At the HISS level, the (100) face of CoWZrSi2 (space group I-4m2) (3.7 Å film) shows a total magnetic moment per atom of 0.20 Bohr magnetons per atom. At the optB88-vdW level, the neutral As vacancy (V_As) (site 2 of 5) in Ga2In6P3As5 (space group P1) (32-atom cell) (remark: doubtful) shows a total spin moment ms of the cell of 0.001 Bohr magnetons and a largest on-site spin moment of 0.000 Bohr magnetons. At the HISS level, AuFr5Br4 (space group I4/mmm) shows a calculated bandgap energy of 3.00 eV. According to HSEsol, WNiO4 (space group P2_1/c) has a calculated bandgap energy of 1.12 eV. Measurements on WNiO4 (monoclinic wolframite, P2/c) find a band gap of 3.0 eV (powder, 300 K, optical absorption). According to HISS, CsC2N5 (space group C2/c) has a calculated maximum bandgap in the neighbourhood of the Fermi energy of 6.550 eV and a calculated gap between the highest occupied and lowest unoccupied levels of 6.550 eV. At the DFT-LDA level, a nanosheet of Sb2S3 (space group P2_1/c) (2 layers) shows a calculated bandgap energy of 1.74 eV. Experimentally, bulk Sb2S3 (orthorhombic, Pnma) has a band gap of 1.72 eV (298 K, direct). At the WC level, a W substitutional on Ta (W_Ta) in hexagonal TaB2 (1 in 8) shows a density of electronic states g(E) within roughly 0.4 eV on either side of the Fermi level of 0.318 states/eV per atom. According to GAM, Ru2CuO6 (space group P42/mnm) has a density of electronic states g(E) within roughly 0.4 eV on either side of the Fermi level of 0.633 states/eV per atom.